Computed values

According to GGA-PBEsol, an ultrathin sheet of SnCdSSe has a lattice parameter a of 4.158 Å, a b lattice parameter of 4.299 Å, an average distance from each atom to its closest neighbor of 2.558 Å and a thickness between the outermost atoms of 2.713 Å.

According to GGA-PBE, Ru (space group Fm-3m) has an atomic volume of 14.0 Å3/atom. In the lab, Ru (P63/mmc) shows a volume of 13.57 Å³/atom (diffraction).

According to GGA-PBE, cubic fluorite SnO₂ has an atomic volume of 11.4 Å3/atom. Experiment gives SnO2 (P42/mnm) a volume of 11.91 Å³/atom (diffraction).

At the GGA-PBEsol level, cubic FeSe (space group #225) (at 3 GPa) shows a net spin moment of 1.38 Bohr magnetons per atom.